Calculated properties

* chalcopyrite MgSiN2(110) surface [I-42d, No. 122], film 8.1 angstroms in thickness: PBE0@PBE ionisation energy 6.62 eV
* Hg5STe4(100) surface [Imm2, No. 44], film 9.1 angstroms in thickness: PBE+D3 ionisation energy 5.06 eV
* ZnMgO2(010) surface [Cm, No. 8], film 6.5 angstroms in thickness: PBEsol ionisation energy 5.73 eV
* cubic ScN(110) surface, film 6.3 angstroms in thickness: AM05 ionisation energy 3.03 eV
* CdI2-type SnSe2, free-standing 2D crystal, 2-layer stack: PBEsol+D3 ionisation energy 6.05 eV
* 2H-SiC(10-10) surface, H-capped slab of thickness 5.4 Å: LDA ionisation energy 5.02 eV
* WSSe [R3m, No. 160], free-standing 2D crystal, number of layers: 1: SCAN (remark: doubtful) ionisation energy 5.97 eV
* AlSb(110) surface [F-43m, No. 216], film 13.1 angstroms in thickness: PBEsol ionisation energy 4.86 eV; vs experiment: ionisation energy = 5.22 eV ((110) face)
* BaCO3(100) surface [C2/m, No. 12], film 10.1 angstroms in thickness: PBEsol ionisation energy 5.28 eV
* Ge2N2O [Imm2], (110) surface, 8.8 Å film: PBE ionisation energy 6.82 eV
* wurtzite AlN(11-20) surface, film 6.3 angstroms in thickness: r²SCAN ionisation energy 6.06 eV; vs experiment: AlN (P63mc): ionisation energy = 9.5 eV (air-exposed epitaxial film, unchanged after sputter and anneal, synchrotron ARUPS)
* CaKCO3F(11-20) surface [P-6m2, No. 187], film 12.9 angstroms in thickness: PBE ionisation energy 5.70 eV
* CuPt-ordered In2PAs(11-20) surface, film 4.2 angstroms in thickness: PBEsol ionisation energy 5.25 eV
* MgF2 [Pa-3], (001) surface, 5.0 Å film: PBEsol ionisation energy 8.32 eV
* NaAgO [F-43m], (110) surface, 4.0 Å film: HSEsol ionisation energy 5.72 eV
* wurtzite AlP(11-20) surface [P63mc, No. 186], film 3.9 angstroms in thickness: r2SCAN+D3(BJ) ionisation energy 6.24 eV
* β-Ge3N4(0001) surface, film 6.2 angstroms in thickness: PBEsol ionisation energy 6.29 eV
* PbF2(001) surface [P41212, No. 92], film 8.0 angstroms in thickness: r2SCAN+D3(BJ) ionisation energy 6.77 eV
* Sn3PbO4, Cu substituting for Pb in a sheet, 1 of 4 replaced: revPBE+D3 (remark: doubtful) ionisation energy 4.22 eV
* PdRb2C2(11-20) surface [P-3m1, No. 164], film 8.0 angstroms in thickness: PBEsol ionisation energy 2.78 eV
* Janus SnSSe [P3m1, No. 156], free-standing 2D crystal, 2-layer stack: rev-vdW-DF2 (remark: doubtful) ionisation energy 6.54 eV
* AgYTe2(100) surface [P-421m, No. 113], film 10.4 angstroms in thickness: PBEsol ionisation energy 5.20 eV
* ZnCdSe2(11-20) surface [P3m1, No. 156], film 10.3 angstroms in thickness: PBE ionisation energy 5.71 eV
* BiSbSe2Te, free-standing 2D crystal: HSE06@PBE ionisation energy 5.81 eV